PBE gives HfZrTi2Si8 [C222] a volume of 15 Å³ per atom.
rev-vdW-DF2 gives Si$_2$SbAsTe$_5$ [P3m1] (P3m1 configuration, 40% heteroatomic pairs) a volume of 28 Å³ per atom.
MACE-MPA-0 (machine-learned potential) predicts that LaFe3Si2 [P6/mmm] (+1.2% biaxial strain in the (0001) plane) has a volume of 15 Å³ per atom.
PBE gives Mg$_3$Cd$_2$Zn$_3$O$_8$ [P3m1] a volume of 13 Å³ per atom.
PET-OMat-S (machine-learned potential) predicts that La$_2$MnNiO$_6$ [Fm$\bar{3}$m] has a volume of 12 Å³ per atom.
PBEsol gives LaCrGe3 [P63/mmc] a volume of 18 Å³ per atom. Measurements on it find a volume of 19.20 Å³/atom (295 K, diffraction).
PBE gives fluorite-type PtGa$_2$ [Fm$\bar{3}$m] a volume of 18 Å³ per atom. Measurements on it find a volume of 17.21 Å³/atom (diffraction).
LDA predicts that MoNiSi [F$\bar{4}$3m] has a volume of 14 Å³ per atom.